Simulation summary

MS1 gives CaMn₃SiGe₃O₁₂ [R3̄] (at the lattice parameters of CaCu₃SiGe₃O₁₂) a highest spin moment of any atom of 4.564 Bohr magnetons.

HSE06+D3(BJ) gives V₂Zr₂Se₇Te [Pm] a highest spin moment of any atom of 1.776 Bohr magnetons.

hybrid DFT (HSE06) predicts that Sr2CuF6 [Cmce] has a highest spin moment of any atom of 0.803 Bohr magnetons.

DFT (r2SCAN) gives gadolinium disilicate (Gd₂Si₂O₇) [C2/m] a highest spin moment of any atom of 6.752 Bohr magnetons.

HSE12s predicts that Li₂MnSnSe₄ [I4̄] has a highest spin moment of any atom of 4.547 Bohr magnetons.

HSE12 predicts that tetragonal perovskite potassium trifluoromanganate [I4/mcm] (remark: not the ground state) has a highest spin moment of any atom of 4.665 Bohr magnetons. When KMnF3 (Pnma) is measured, the ordered moment is 4.8 μB (for Mn, give or take 0.2, at 10 K, by neutron diffraction, on a powder).

DFT (PBEsol) predicts that CrRuP [Pnma] has a highest spin moment of any atom of 2.347 Bohr magnetons.

HSE12s predicts that K2VCl3F [Immm] (spins alternating (001) planes) has a highest spin moment of any atom of 2.698 Bohr magnetons.